First-principles data

crystal & space group & case & method & remark & volume [A^3/atom] & expt. \\
\hline
SeO2 (selenium(IV) oxide) & Pmc21, No. 26 & -2% biaxial strain in the (010) plane & rev-vdW-DF2 & doubtful: it relaxed to a cell whose proportions differ from the given one's by over 8% & 13.9 & unstrained SeO2 (P42/mbc): volume = 14.65 Å³/atom (173 K, diffraction) \\
Nb6Ta & I4/mmm, No. 139 & - & GFN1-xTB (tight binding) & - & 18.8 & - \\
cubic perovskite rubidium calcium hydride & - & - & PBEsol+D3(BJ) & - & 17.1 & volume = 18.80 Å³/atom (diffraction) \\
GaTi3 & Cmcm, No. 63 & - & DFT-LDA & - & 15.2 & GaTi3 (P63/mmc): volume = 16.54 Å³/atom (diffraction) \\
Ir4MgY & F-43m, No. 216 & - & SCAN+rVV10 & - & 16.4 & - \\
BiGa2Sb & P-4m2, No. 115 & P-4m2 order with 33% unlike pairs & GGA-PBEsol & - & 30.1 & - \\
FMnN & Pmn21, No. 31 & at 2 GPa & DFT-LDA & - & 9.2 & - \\
Cr8Co & I4/mmm & +1.5% biaxial strain in the (001) plane & MACE-MPA-0 (machine-learned potential) & - & 11.9 & - \\
CuO3Y & R-3c, No. 167 & - & r²SCAN & - & 10.6 & - \\
BiPt3Sb2 & Cmcm, No. 63 & - & GGA-PBEsol & - & 21.2 & - \\
AgAlS2 (silver aluminum disulfide) & P3m1, No. 156 & - & WC & - & 17.9 & volume = 18.14 Å³/atom (diffraction) \\
AlHfTi & P63/mmc, No. 194 & - & TPSS & - & 18.0 & - \\
Ni3Y2 & Cmce, No. 64 & - & r²SCAN & - & 17.3 & - \\
Al4GeS10Zr & Amm2, No. 38 & - & GGA-PBEsol & - & 20.5 & - \\
InSiTe3 & P-31m, No. 162 & - & SevenNet-0+D3(BJ) (machine-learned potential) & - & 29.8 & - \\
CsF6LaPb & P31c, No. 159 & P3 order with 100% unlike pairs & PET-MAD-S 1.6 (machine-learned potential) & - & 17.4 & - \\
Mg2SiO4 & P-3m1 & -1.6% biaxial strain in the (0001) plane & MS2 & - & 10.1 & unstrained Mg2SiO4 (Pnma): volume = 10.34 Å³/atom (296 K, diffraction) \\
CaSb & P63/mmc, No. 194 & - & PET-OMat-S (machine-learned potential) & - & 32.9 & - \\
Br5ClCrCs2 & I4mm, No. 107 & - & r²SCAN & - & 33.3 & - \\
GeMg4O5 & I4/mmm & at 15 GPa & GGA-PBEsol & - & 9.4 & - \\
Rb3AgNa2Li2Te4 & Fmm2 & - & HSE & - & 33.8 & - \\
AuCl4Ga & I-4, No. 82 & - & PBEsol+U & - & 27.2 & - \\
In4PSb3 & I222, No. 23 & - & PET-OMat-S (machine-learned potential) & - & 26.5 & - \\
Cs2TlCl5 & I4mm & +1.5% uniaxial strain along [110] & r²SCAN & - & 37.2 & unstrained Cs2TlCl5 (Pnma): volume = 32.49 Å³/atom (diffraction) \\
Na5NpO6 & C2/m, No. 12 & +0.75% biaxial strain in the (100) plane & PET-OMat-S+D3(BJ) (machine-learned potential) & - & 12.9 & unstrained Na5NpO6 (C2/m): volume = 13.07 Å³/atom (298 K, diffraction) \\
GaLiRhZn & Pm, No. 6 & - & GGA-PBEsol & - & 13.6 & - \\
MgPb3SnTe5 & R3m, No. 160 & R3m order with 21% unlike pairs & GGA-PBEsol & - & 31.5 & - \\
Sn5C4O & Immm & -1.5% biaxial strain in the (001) plane & MACE-MPA-0 (machine-learned potential) & - & 13.5 & - \\
Co5IrTi6 & Immm, No. 71 & -1% uniaxial strain along [010] & PET-OMat-S (machine-learned potential) & - & 13.6 & - \\
Ca2CuO8Si2Sr & P-3m1, No. 164 & - & MACE-MPA-0 (machine-learned potential) & - & 12.5 & - \\
In2AlGaSe6 & R3m & +1.5% uniaxial strain along [11-20] & rev-vdW-DF2 & - & 26.0 & - \\
Al3La2Zn5 & P-4m2, No. 115 & at 1.5 GPa & HSE & - & 19.9 & - \\